Computed values

| crystal | space group | case | method | remark | energy of formation [eV/atom] | experiment |
|---|---|---|---|---|---|---|
| Mg₃CdH₅F₃ | Amm2 | - | SevenNet-0 (machine-learned potential) | - | -1.19 | - |
| ZrTa2C3 | P-3m1 | - | PBEsol | - | -0.80 | - |
| Ti₄N₄SO | Cm | - | PW91 | doubtful: it includes the strain energy of another functional's geometry | -1.61 | - |
| Cu3Au-type PdAu₃ | - | - | PET-MAD-S 1.6 (machine-learned potential) | - | -0.08 | PdAu3 (alloy, Fm-3m): formation enthalpy = -32 kJ/mol, or -0.082 eV/atom (298 K, direct reaction calorimetry) |
| Ga₃Se₂S | Cm | 2D sheet, layer number N = 1 | LDA | doubtful: it includes the strain energy of another functional's geometry | -0.59 | - |
| WC-type NbN | P-6m2 | - | PBE | - | -1.17 | NbN (phase not stated): formation enthalpy = -59 kcal/mol (298 K) |
| WMoGe₂Si₂ | Amm2 | - | PBEsol | doubtful: it includes the strain energy of another functional's geometry | -0.30 | - |
| Si₈C₇Ge | Pm | - | PET-MAD-S 1.6 (machine-learned potential) | - | -0.09 | - |
| HfSn₂GeSi₂N₈ | Pm | - | revPBE | doubtful: it includes the strain energy of another functional's geometry | -0.21 | - |
| HfSnS2Se2 | Pm | - | PBE+D3(BJ) | - | -0.93 | - |
| ordered Al₀.₇₅Ga₀.₂₅As | P4̄3m | - | PBEsol | doubtful: it includes the strain energy of another functional's geometry | -0.40 | - |
| NaGaSiGeO₆ | C2 | - | PBEsol | - | -2.20 | - |
| SnGeBi₄Te₈ | Cm | 2D sheet, layer number N = 1 | vdW-DF2 | doubtful: it includes the strain energy of another functional's geometry | -0.07 | - |
| Rb₂KNaS₆ | Cm | - | MACE-MPA-0+D3(BJ) (machine-learned potential) | - | -0.91 | - |
| C54 TiSi2 | Fddd | - | vdW-DF-cx | doubtful: it includes the strain energy of another functional's geometry | -0.62 | formation enthalpy = -160 kJ/mol, or -0.554 eV/atom (mass spectrometry) |
| NaLiTi4O8 | F-43m | - | AM05 | - | -2.96 | - |
| SrHfBi₂Sb₄ | P4/mmm | - | PET-OMat-S (machine-learned potential) | - | -0.18 | - |
| CuPt-ordered InAs₀.₅Sb₀.₅ | R3m | - | MACE-MPA-0 (machine-learned potential) | - | -0.16 | - |
| fluorite europium(II) fluoride | - | - | SevenNet-0 (machine-learned potential) | - | -3.77 | formation enthalpy = -1188 kJ/mol (298 K, Knudsen effusion with gas dissociation energy) |
| Sn₂GeSeTe₂ | P3m1 | - | PET-OMat-S (machine-learned potential) | - | -0.26 | - |
| In₂Al₂GaAs₄Sb | Cm | - | PET-OMAD-S (machine-learned potential) | - | -0.25 | - |
| TiSiC₂ | P3m1 | - | PW91 | doubtful: it includes the strain energy of another functional's geometry | -0.19 | - |
| Ta₂NbRu₃ | P4/mmm | - | SevenNet-l3i5 (machine-learned potential) | - | -0.27 | - |
| titanium disulfide | P3̄m1 | - | LDA | doubtful: it includes the strain energy of another functional's geometry | -1.46 | formation enthalpy = -407 kJ/mol (powder, thermochemical tables of Kubaschewski et al.) |